Within DFT-PBEsol, Ba₂TiSnO₆ (barium titanium tin oxide) (space group P4/mmm, no. 123) (uniaxial strain ∥ [001]: +2%) is found to have a strain energy of 3.607 meV/atom and a uniaxial tensile stress (negative in compression) of 4.468 GPa.
Within DFT (LDA), intermetallic Pt₂NiCd (space group C2/m, no. 12) (ε_biax = +1% in the (010) plane) (remark: doubtful) is found to have a strain energy of 2.800 meV/atom.
Hf₃CN₂ (space group P2₁/m, no. 11) (ε_biax = +2% in the (001) plane) was studied in DFT-PBEsol, where its density of states within about 0.4 eV of the Fermi energy equals 0.256 states/eV per atom, its strain energy equals 15.28 meV/atom and its mean in-plane stress σ∥ (positive = tensile) equals 10.47 GPa.
Within DFT-PBEsol, intermetallic ThAl (space group Cmcm, no. 63) is found to have a K0 of 74 GPa.
Within PET-OMAD-S (machine-learned potential), intermetallic TiPd₂Hg (space group Fm3̄m, no. 225) (in the unit cell of TiPd₂Zn) is found to have a lowest Γ-point phonon frequency excluding acoustic modes (imaginary reported as negative) of 153.3 cm^-1.
Nb₂TaCN₂ (space group P6̄m2, no. 187) (ε_biax = +3% in the (0001) plane) was studied in PET-MAD-S 1.6 (machine-learned potential), where its strain energy equals 37.74 meV/atom and its mean in-plane stress σ∥ (positive = tensile) equals 17.27 GPa.
Within MACE-MPA-0+D3(BJ) (machine-learned potential), CsYCdSe3 (space group Cmcm) (+3.6% shear strain between [010] and [001]) is found to have a strain energy of 1.587 meV/atom and a τ of 0.460 GPa.
Within WC, GdScO₃ (gadolinium scandium oxide) (space group P3m1, no. 156) is found to have a net spin moment of 1.40 μB/atom.
MnFeSe₂ (manganese iron selenide) (space group P3̄m1, no. 164) was studied in DFT-PBE, where its average Fermi velocity equals 2.809 10⁵ m/s and its maximum spin magnetic moment on a single atom equals 3.719 μ_B.
Within WC, NaLaGe2O6 (space group I-42m) is found to have an electron band mass of 0.35 m_0.
Ge₂Ga₂Se₅ (space group P3̄m1, no. 164) was studied in rev-vdW-DF2, where its calculated density equals 5.645 g/cm^3, its ⟨dNN⟩ equals 2.652 Å, its lattice constant a equals 3.837 Å, its cell length c equals 15.68 Å and its average Se-site bond length (first coordination sphere) equals 2.728 Å.
Within DFT-PBEsol, HfSi₂N₄ (space group Cc, no. 9) is found to have a calculated minimum direct energy gap of 2.011 eV.
Within DFT-PBEsol, Li₂MnN₂ (lithium manganese nitride) (space group P3̄m1, no. 164) is found to have a calculated band gap of 0.25 eV.
Within SCAN, a sheet of WMoSe4 (+1% biaxial strain in its plane) is found to have an E_vac − E_VBM of 5.47 eV.
Within SevenNet-l3i5+D3(BJ) (machine-learned potential), ScLuO₂Br₂ (space group P4mm, no. 99) (-3.6% (001) biaxial strain, out-of-plane dimension fixed) is found to have a lowest Γ-point phonon frequency excluding acoustic modes (imaginary reported as negative) of 68.14 cm^-1.
h-WO₃ (space group P6/mmm, no. 191) (under 3 GPa pressure) was studied in MACE-MPA-0 (machine-learned potential), where its volume per atom equals 15.4 Å³/atom. As measured, WO3 (P6/mmm) at ambient pressure has a volume of 14.99 Å³/atom (diffraction).
Within DFT-PBE, SrCaSn₂O₆ (strontium calcium tin oxide) (space group P4/mmm, no. 123) is found to have a calculated density of 5.600 g/cm^3, a ⟨dNN⟩ of 2.212 Å, a lattice constant a of 5.784 Å, a cell length c of 4.088 Å and an average distance from the Sn site to its 6 nearest neighbors of 2.045 Å.
Within PET-MAD-S 1.6 (machine-learned potential), D022 Al₃Ta (remark: without LO-TO splitting) is found to have a top zone-centre optical mode of 357 cm^-1.
Within DFT (LDA), GaSb (gallium antimonide) (space group Pm3̄m, no. 221) is found to have a volume per atom of 21.6 Å³/atom.
Within DFT-PBE, TaSi3C3Sn (space group Pmm2) (on the lattice of GeSi3C3Sn) is found to have a density of states within about 0.2 eV of the Fermi energy of 0.227 states/eV per atom.
cubic GaAs was studied in DFT-PBE (remark: without LO-TO splitting), where its top zone-centre optical mode equals 257 cm^-1. As measured, it has a highest zone-centre phonon of 269.1 cm⁻¹ (polycrystal, 295 K, micro-Raman).
BaPbSn₂O₆ (barium lead tin oxide) (space group P4/mmm, no. 123) (uniaxial strain ∥ [110]: -3%) was studied in DFT-PBE, where its volume per atom equals 14.2 Å³/atom.
Within DFT-PBEsol, AgIn3 (space group I4/mmm) (-2% biaxial strain in the (001) plane) is found to have a volume per atom of 22.0 Å³/atom.
Within GW (G0W0@PBE), LiMgAs (lithium magnesium arsenide) (space group F4̄3m, no. 216) (under uniaxial strain of +1.5% in the [001] direction, other dimensions fixed) is found to have a calculated band gap of 2.00 eV.